DFT results

- Sr2Rh in Fm-3m, r2SCAN structure: r2SCAN with spin–orbit coupling + Boltzmann transport with a constant mean free path (remark: the same calculation in r2SCAN missed its lab check; the lattice has imaginary phonons at 295 K in one or more functionals) ordinary Hall effect (OHE) coefficient at 295 K (weak field, negative for electrons) -1.04 ×10⁻¹⁰ m³/C
- tetragonal LuRu2Si2 in I4/mmm, tetragonal: r2SCAN lattice parameter a 4.139 angstrom, c-axis length 9.406 angstrom; vs experimental value: a = 4.131, c = 9.411 Å (diffraction)
- the gas-phase dissociation MnOBr → MnO + Br: B2GP-PLYP-D3(BJ)//ωB97X-D3(BJ) (remark: not checked against measurements) bond dissociation energy D_0 3.39 eV
- NO-covered Si-terminated (10-11) surface of hexagonal MoSi2, A = 1.07 nm²: RPBE//rev-vdW-DF2 (remark: not checked against measurements; at best metastable in rev-vdW-DF2) mean adsorption energy per adsorbate at 0.9 per nm² (negative values mean binding) -1.57 eV
- Ru self-diffusion along the coincidence interface of Ru(0001) with Ta-terminated WC-type TaN(0001), matched at 16:13 surface cells, rotated by 13.9°, TaN strained by 2.2% and 2.2%: PBEsol (remark: the same calculation in r2SCAN missed its lab check; an idealized interface) ruthenium vacancy formation energy 1.55 eV, Ru self-interstitial atom formation energy 4.53 eV
- tetragonal Ca5Au3 in I4/mcm, tetragonal, r2SCAN-optimized geometry: HSE06 + Boltzmann transport with a constant mean free path (remark: not checked against measurements) transverse ordinary magnetoresistance Δρ/ρ0 (three-axis mean, B × mean free path = 100 T·nm) 6.9 %, transverse ordinary magnetoresistance Δρ/ρ0 (three-axis mean, B × mean free path = 1000 T·nm) 110 %, relative resistivity change from orbital motion in a longitudinal magnetic field, averaged over three axes at Bℓ = 100 T nm 3.5 %, relative resistivity change from orbital motion in a longitudinal magnetic field, averaged over three axes at Bℓ = 1000 T nm 41 %
- cyclo[CH(SiH)CHCHCHCH]* → cyclo[CH(Si)CHCHCHCH]* + H* on Si-terminated RhSi(011) (MnP type, b < a < c): harmonic transition-state theory on r2SCAN+rVV10//rev-vdW-DF2 (remark: the same calculation in rev-vdW-DF2 missed its lab check on barriers) 200 °C forward rate constant, log10(k/s⁻¹) 8.0, 300 °C forward rate constant, log10(k/s⁻¹) 8.9, 400 °C forward rate constant, log10(k/s⁻¹) 9.6, log10 of the reverse reaction rate per site in s⁻¹ at unit coverages and 300 °C 11.8
- polar orthorhombic (Pca21) ZrO2, (101) film at 0% biaxial strain: LDA (remark: not checked against measurements) lattice parameter a 5.213 angstrom, unit-cell parameter b 5.016 angstrom, unit-cell parameter c 5.031 angstrom
- amorphous In-Ga-Zn oxide (In:Ga:Zn = 2:1:2), O atom (bonded to 2 In and 2 Zn; 3.01 Å from the defect) at an O vacancy holding one H (charge -1; as H on metal; the missing O was bonded to 1 In, 1 Ga and 1 Zn; nearest metals Ga at 1.8 Å, Zn at 2.0 Å, In at 2.5 Å, Zn at 3.0 Å and Zn at 3.3 Å): r2SCAN (remark: not checked against measurements; a learned potential made the glass; it may ionize in a larger cell; metals trap two of the electrons, and in HSE06 such forms are almost never as stable as charge +1; includes a lasting rearrangement of the glass; without the cell's charged background, about 0.2 eV higher per unit of positive charge; with the core hole its sign may differ) O 1s XPS binding energy shift (initial-state approximation) referenced to the mean of all O sites in the defect-free film 0.41 eV, ΔEB(O 1s, initial state) with respect to the same site in the defect-free cell 0.11 eV
- amorphous oxide with a metal composition of In:Ga:Zn = 1:2:1, O atom (bonded to 3 In and 1 Ga at 2.06 to 2.37 Å), defect-free quenched configuration #4: r2SCAN (remark: such values missed their lab check; a learned potential made the glass) electric quadrupole coupling constant C_Q of the O-17 nucleus -2.98 MHz, η (EFG) 0.88
- reconstructed, initially bare β-Ga2O3(010) surface with 5.1 HBr/nm² adsorbed, removal of one surface atom as H2O(g), cell area 1.37 nm²: HSE06//r2SCAN+rVV10 (remark: not checked against measurements; a rebuilt layer, which a real surface needn't reach; an upper bound) energy required for removal at the least strongly held site found, any ligands being taken from the surface 1.99 eV
- hexagonal Zr4Al3 in P6/mmm, hexagonal, single Zr self-diffusion hop by the vacancy mechanism, diffusion step of 2.58 Å between crystallographically equivalent Zr sites, Wyckoff position 2e, displacement 0, 0, 0.48 in lattice coordinates: PBEsol + a wind-force scattering model (remark: the same calculation in r2SCAN missed its lab check; the scattering model may not suit this case; not relaxed in its magnetic state; its sign is often wrong in transition metals) electron-wind coefficient K = Z*_wind ρ for current along the jump (negative for a push along the electron flow) 334 μΩ cm
- m-HfO2 (P21/c), epitaxial constraint: polar phase (011), biaxial strain 0%, orientation chosen by lowest energy for this phase: r2SCAN+rVV10 average transverse effective charge Z*T of Hf 5.18 e, average transverse effective charge Z*T of O -2.59 e
- gas-phase reaction Al(NMe2)3 → AlH(NMe2)2 + MeN=CH2: PBE0-D3(BJ) absolute value of the TS imaginary frequency 491 cm⁻¹, RTS(C-H) for bond breaking 1.823 angstrom, RTS(Al-N) for bond breaking 1.999 angstrom, transition-state Al-H bond length (bond being formed) 1.710 angstrom
- BuOH adsorbed on amorphous SiO2 with 4.1 F per nm², molecular adsorption, coverage 0.69 nm⁻²: RPBE-D3//r2SCAN+rVV10 (remark: not checked against measurements; one small patch, and a learned potential made the glass; the surface is metastable, as it has a lower form) adsorption energy, negative when adsorption is favourable -0.57 eV
- adsorbate-free Ru(0001), C atom (in C14H17Ru; bonded to 2 H and 2 C; one of 2 alike) of the adsorbed product of the step Ru(EtCp)2 → C14H17Ru* + H* (Ru(EtCp)2 dissociates at a C-H bond of an ethyl's CH3), surface concentration Γ = 0.99 nm⁻²: r2SCAN ΔSCF on r2SCAN+rVV10 geometries (remark: its lab check passed, but had no case like this; the product may have lower forms; the hole is probably overscreened in this small cell; a charge-transfer final state, so the main line may lie higher) C 1s binding energy (referenced to the Fermi level, calibrated to one measured line) 286.24 eV